According to GGA-PBEsol, AgCl3 (R-3m) (remark: without LO-TO splitting) has a highest zone-center phonon frequency of 278 cm⁻¹. According to optB88-vdW, lead diselenide (PbSe2) (I4/mcm) (remark: without LO-TO splitting) has a highest zone-center phonon frequency of 248 cm⁻¹. At the GGA-PBEsol level, Fe5Ga (Cmmm) (-1.6% biaxial strain in the (001) plane) (remark: without LO-TO splitting) shows a highest zone-center phonon frequency of 319 cm⁻¹. At the PET-OMat-S (machine-learned potential) level, Mg5Hg2S6Se (Imm2) (remark: without LO-TO splitting) shows a highest zone-center phonon frequency of 375 cm⁻¹. At the GGA-PBEsol level, CdSc2InN (P4/mmm) (remark: without LO-TO splitting) shows a highest zone-center phonon frequency of 417 cm⁻¹. At the GGA-PBEsol level, HfSc3Ta4Ga4 (I4mm) (remark: without LO-TO splitting) shows a highest zone-center phonon frequency of 234 cm⁻¹. According to GGA-PBEsol, Ag5AuIn2 (I4/mmm) (remark: without LO-TO splitting) has a highest zone-center phonon frequency of 166 cm⁻¹. According to r²SCAN+D3(BJ), Zr2SnS2Se4 (P3m1) (+2.4% uniaxial strain along [11-20]) (remark: without LO-TO splitting) has a highest zone-center phonon frequency of 321 cm⁻¹. At the GGA-PBEsol level, Ba2La2AsP (Imma) (remark: without LO-TO splitting) shows a highest zone-center phonon frequency of 197 cm⁻¹. According to MACE-MPA-0 (machine-learned potential), CaY2TiO6 (R3) (remark: without LO-TO splitting) has a highest zone-center phonon frequency of 609 cm⁻¹. At the AM05 level, FrRbAg2Te2 (P-3m1) (at 3 GPa) (remark: without LO-TO splitting) shows a highest zone-center phonon frequency of 157 cm⁻¹. At the PET-OMat-S (machine-learned potential) level, InGa3As3P (Pm) (remark: without LO-TO splitting) shows a highest zone-center phonon frequency of 337 cm⁻¹. According to rev-vdW-DF2, tantalum disulfide (TaS2) (P-3m1) (on the lattice of TaSe2) (remark: without LO-TO splitting) has a highest zone-center phonon frequency of 344 cm⁻¹. In the lab, unstrained TaS2 (2H, P63/mmc) shows a highest zone-centre phonon of 404 cm⁻¹ (single crystal, 300 K, Raman spectroscopy). At the GGA-PBEsol level, AgIn3P2Te2 (P-4m2) (remark: without LO-TO splitting) shows a highest zone-center phonon frequency of 299 cm⁻¹. According to PET-OMat-S (machine-learned potential), SrCuAs (P63/mmc) (remark: without LO-TO splitting) has a highest zone-center phonon frequency of 189 cm⁻¹. According to r²SCAN, B3AlNSb3 (R3m) (remark: without LO-TO splitting) has a highest zone-center phonon frequency of 828 cm⁻¹.